First-principles data

1. BaBi2O4 in C2/m, two-dimensional crystal, 1 layer thick: rVV10 E_vac − E_VBM 4.91 eV
2. CsCaN3O6 in R3, neutral Xe at an interstitial site, supercell of 44 atoms: revTPSS computed maximum gap around the Fermi energy 2.524 eV, computed energy gap between occupied and unoccupied states 2.524 eV
3. MgMnSn4 in Fmmm, Cu on the Mn site, substitution level 1/4: SevenNet-l3i5 (machine-learned potential) substitution energy 0.03 eV
4. GeSi8C in Imm2, neutral Ge interstitial, 50-atom cell, from the pure elements: HSE06 (remark: doubtful: it includes the strain energy of another functional's geometry) E_form -1.15 eV
5. TiNi3Zn2 in P-3m1, Co on the Ni site (next to 1 Ti and 7 Zn), 16.7% Co-doped: r2SCAN a-axis lattice constant 4.090 angstrom, c-axis lattice parameter 9.945 angstrom, average bond length at the dopant site (8 nearest neighbors) 2.487 angstrom, per-atom volume change ΔV/V0 -0.411 %
6. calcium zirconate, (010) slab, approximately 10 Å thick, indexed in the ordered unit cell, with Zn on the outermost Ca sites: HISS E_vac − E_CBM 3.00 eV
7. BeHgS2 in P-4m2, Ag on the Hg site, substitution level 1/8: r2SCAN+SOC substitution energy 0.67 eV
8. WRu2Zn in P4/mmm, (110)-oriented surface, 8.6 Å slab: vdW-DF3-opt1 electronic density of states near the Fermi level (within about 0.2 eV) 0.669 states/eV per atom
9. KBiO2 in C2/c, Sn substituting for Bi, 1 in 8: HSE06 (remark: doubtful: it includes the strain energy of another functional's geometry) substitution energy 0.13 eV
10. SrSnHf2O6 in R3, neutral O vacancy defect (next to 2 Hf and 1 Sn), 30-site supercell, all Δμ = 0 relative to the elemental phases: r2SCAN E_form 5.65 eV
11. InAl6P7 in I-4m2, neutral P vacancy defect (site 3 of 4), 28-site supercell, all Δμ = 0 relative to the elemental phases: PET-OMAD-S+D3(BJ) (machine-learned potential) E_form 3.61 eV
12. BaCuPS4 in I-4: PBEsol Hill-averaged shear modulus GH 11.13 GPa, Hill-averaged Young's modulus 30.23 GPa, elastic stiffness coefficient c11 68.54 GPa, elastic stiffness coefficient c12 26.81 GPa, elastic stiffness coefficient c13 30.75 GPa
13. TiTaMnIr, (110) slab, roughly 9 Å in thickness, outermost Ir sites occupied by Pt: LDA vacuum work function 4.70 eV
14. KTlO in C2/m: r2SCAN volume 23.5 Å^3/atom [experiment: volume 23.41 Å³/atom (diffraction)]
15. CsCl-type PdAl, Co on the Al site, substitution level 1/16: HSE06 (remark: doubtful) M_tot per cell 2.046 Bohr magnetons
16. WSTe in Pmma, two-dimensional crystal, 1 layer thick: HSE12 computed band gap 1.96 eV
17. InGaAs2 in P4/mmm: LDA polycrystalline transverse sound velocity 2.188 km s⁻¹, θD from elastic constants 265.9 K
18. KPO2H2 in C2/c, Si on the P site, substitution level 1/4: HSE06 computed maximum gap around the Fermi energy 5.205 eV, computed energy gap between occupied and unoccupied states 1.475 eV, M_tot per cell 1 Bohr magnetons, maximum spin magnetic moment on a single atom 0.232 Bohr magnetons
19. Ni2AgZnF8 in Cmmm, neutral Ag-on-Ni antisite defect, supercell of 24 atoms: LDA (remark: not the ground state) electronic density of states near the Fermi level (within about 0.4 eV) 0.673 states/eV per atom, M_tot per cell 0.000 Bohr magnetons, maximum spin magnetic moment on a single atom 0.000 Bohr magnetons
20. Na5MoNO4 in Cmcm, As on the N site, substitution level 1/4: HSE06 substitution energy 1.00 eV
21. CrFe3Sb4 in P-3m1, (10-10)-oriented surface, 3.4 Å slab: PBEsol+SOC electronic density of states near the Fermi level (within about 0.2 eV) 0.872 states/eV per atom, maximum spin magnetic moment on a single atom 3.475 Bohr magnetons, maximum absolute local orbital moment 0.093 Bohr magnetons
22. Sr2Pd2Ga in C2/c: PBEsol lowest optical phonon frequency at Γ (imaginary shown as negative) 71.52 1/cm
23. Sr5CaO6 in C2/m: PBEsol (remark: doubtful) effective mass of electrons 0.51 mₑ
24. ReB2-type tungsten diboride, (10-10)-oriented surface, 7.6 Å slab: PBEsol surface energy γ 3.54 J m-2
25. BaHfAu2Ga2 in P-6m2: r2SCAN volume 22.8 Å^3/atom
26. TiIr3 in P63/mmc, (10-10)-oriented surface, 9.5 Å slab: HSE06 (remark: doubtful) electronic density of states near the Fermi level (within about 0.2 eV) 0.508 states/eV per atom
27. MgSc3Au2 in Pmc21, Pb on the Mg site, substitution level 1/4: mBEEF electronic density of states near the Fermi level (within about 0.4 eV) 0.640 states/eV per atom
28. Ca5CoO6 in C2/m, neutral H at an interstitial site, supercell of 36 atoms: r2SCAN+rVV10 M_tot per cell 8 Bohr magnetons, maximum spin magnetic moment on a single atom 2.662 Bohr magnetons
29. Sc4Ru3Ga in R-3m, neutral Ru-on-Sc antisite defect (next to 1 Ga, 7 Ru and 6 Sc), 32-site supercell, all Δμ = 0 relative to the elemental phases: MACE-MPA-0 (machine-learned potential) E_form 2.27 eV
30. Hf3Pd4Ge2Si2 in C2/m, neutral Si-on-Pd antisite defect, 33-site supercell, all Δμ = 0 relative to the elemental phases: r2SCAN E_form 2.32 eV
31. Ni2Se3 in R-3c: PBEsol+SOC electronic density of states near the Fermi level (within about 0.4 eV) 0.593 states/eV per atom
32. Sc2IrO6 in P42/mnm: MACE-MPA-0 (machine-learned potential) lowest optical phonon frequency at Γ (imaginary shown as negative) 93.87 1/cm